DFT results

PBE run on V4CuAsN2 [P-6m2, no. 187] finished: net magnetization = 0.0 μ_B/atom
r2SCAN+rVV10 run on Y3MgRu2 [P4/mmm, no. 123] finished: ρ = 6.12 g/cc, energy above the lowest-energy combination of other phases = -5 meV/atom, cohesive energy (E_coh) = 4.99 eV atom⁻¹, density of states at the Fermi energy = 0.59 per eV per atom
r2SCAN run on Zr6OsSb2 [P-62m, no. 189] finished: ρ = 8.27 g/cc, energy above the lowest-energy combination of other phases = -7 meV/atom, cohesive energy (E_coh) = 5.91 eV atom⁻¹, density of states at the Fermi energy = 0.92 per eV per atom
r2SCAN run on CaPb2Sn [P4/mmm, no. 123] finished: α_sol (flat surface) = 18 %, negative of the ratio of the real to the imaginary part of the permittivity at 633 nm = 1.83, reflectivity R(λ = 633 nm) = 85 %, luminous transmittance in daylight (10 nm film) = 22 %
r2SCAN+rVV10 run on MgNbC2O5 [P-1, no. 2] finished: ρ = 3.08 g/cc, energy above the lowest-energy combination of other phases = 263 meV/atom, cohesive energy (E_coh) = 6.26 eV atom⁻¹
HSE06 run on Sr2ZnP2 [Ibam, no. 72] finished: calculated direct band gap = 1.72 eV
r2SCAN+rVV10 run on NaMgBO3 [C2/m, no. 12] (remark: without LO-TO splitting) finished: highest Γ-point phonon frequency = 1305 1/cm
HSE06 run on CuZn2AlS4 [Pmn2_1, no. 31] finished: calculated VBM–CBM gap = 3.2 eV
r2SCAN run on CeSi2 [I4_1/amd, no. 141] finished: average volume per atom = 20 Å³ per atom
PBEsol run on CsScCl3 [P6_3/mmc, no. 194] finished: average volume per atom = 28 Å³ per atom; vs experiment: volume = 28.28 Å³/atom (diffraction)
r2SCAN+rVV10 run on In2HfCl6 [P-3m1, no. 164] finished: calculated VBM–CBM gap = 3.2 eV
r2SCAN run on RbNa2O(OH) [I4mm, no. 107] finished: high-frequency dielectric constant ε_∞ = 2.78, wavenumber of the lowest optical phonon at the Γ point = 69 1/cm, highest phonon frequency at Γ with the non-analytical term correction = 3160 1/cm
an optimally tuned hybrid (PBE-based, with a spin-orbit correction) run on Ra2SnO4 [I4/mmm, no. 139] finished: calculated optimally tuned hybrid-functional separation between the lowest direct gap and the fundamental gap = 0.31 eV
HSE06 run on TlF [P4_2/m, no. 84] finished: calculated VBM–CBM gap = 3.0 eV
at 0 K, r2SCAN+rVV10 run on BaCaPCl [R3m, no. 160] finished: largest component of the clamped Pockels tensor = 6.41 pm/V, constant-strain EO figure of merit n³r in the most favorable direction = 77.2 pm/V, largest clamped electro-optic figure of merit n³r/ε with ε along the field = 5.65 pm/V
r2SCAN+rVV10 with independent particles and HSE06's gap, where absorption reaches 1 per μm run on ZnSiAsP [I212121] (remark: by direct transitions alone, 0.96 eV above the indirect gap) finished: optical absorption edge taken at α = 1 μm⁻¹ = 2.75 eV
an independent-particle absorption spectrum (r2SCAN, shifted to HSE06's gap) run on Rb6Hg3Ge4O12 [P1, no. 1] finished: optical anisotropy Δn (589 nm) = 0.187, optical constant n at 589 nm = 1.93, calculated blueshift of the optical absorption onset from the electronic band gap = 0.08 eV
r2SCAN run on Ca2Pt2Ga [Immm, no. 71] finished: ρ = 8.49 g/cc, energy above the lowest-energy combination of other phases = 24 meV/atom, cohesive energy (E_coh) = 4.70 eV atom⁻¹, density of states at the Fermi energy = 0.40 per eV per atom
a calculation of effective masses (r2SCAN on HSE06's structure, without spin-orbit coupling) run on KScTe2 [R-3m] finished: hole effective mass in the lightest direction = 0.31 m₀, maximum eigenvalue of the hole effective-mass tensor = 3.17 m₀, density of states effective mass of holes m_dh = 0.99 m₀, energy separation between the highest and second-highest valence bands at the VBM k-point = 0.00 eV, closest approach in energy of the top valence band to the next lower band around the VBM = 0.00 eV
isotropic Eliashberg theory in PBEsol run on Na2Ra [P6_3/mmc, no. 194] finished: isotropic Migdal–Eliashberg critical temperature = 0.0 K
HSE06 run on TaReO6 [R3, no. 146] finished: calculated direct band gap = 2.73 eV
r2SCAN+rVV10 run on Pb2V2O7 [P-1, no. 2] finished: net magnetization = 0.0 μ_B/atom
PBEsol run on Li3Ga [Fm-3m, no. 225] finished: formation energy = -0.2 eV atom⁻¹
r2SCAN run on C15 YIr2 [Fd-3m] finished: √⟨v_F²⟩ = 2.80 10⁵ m/s
PBEsol run on PtInTe [F-43m, no. 216], wavelength: 633, thickness: 10 finished: minimum plasma frequency over polarization directions = 4.80 eV, principal plasma energy ratio ħω_p,mid/ħω_p,max = 1, energy width ΔE of the transparent range above the lowest plasmon resonance = 0.00 eV, reflectivity R(λ = 633 nm) = 58 %, negative of the ratio of the real to the imaginary part of the permittivity at 633 nm = 0.00, L* = 80
r2SCAN run on Mg2Zr2Se2S3 [P-3m1, no. 164] finished: net magnetization = 0.0 μ_B/atom
PBEsol run on Hf3C2As [P6_3/mmc, no. 194] finished: average volume per atom = 14 Å³ per atom
r2SCAN run on Ti20Al12N13 [P3m1, no. 156] finished: wavenumber of the lowest optical phonon at the Γ point = 24 1/cm, highest zone-centre vibrational wavenumber excluding the longitudinal-optical (LO) shift = 887 1/cm
r2SCAN run on Pd5Cu2In [P4/mmm, no. 123] finished: calculated VBM–CBM gap = 0.0 eV
HSE06 run on BaCaMg4Bi4 [P2/m, no. 10] finished: calculated VBM–CBM gap = 0.9 eV
PBEsol run on Sc3Be4B4 [I4/mmm, no. 139] (remark: the magnetic order is undecided) finished: largest site-resolved magnetic moment = 0.07 μB, magnetisation μ_0M = 0.03 T, absolute DOS spin polarization at E_F = 59 %, energy change from FM to the most stable non-FM ordering = 3 meV per magnetic atom
DD-r2SCANH with spin-orbit coupling run on NaSbF4 [P2/c] finished: offset of the lowest direct gap above the band gap computed with DD-r²SCANH = 0.00 eV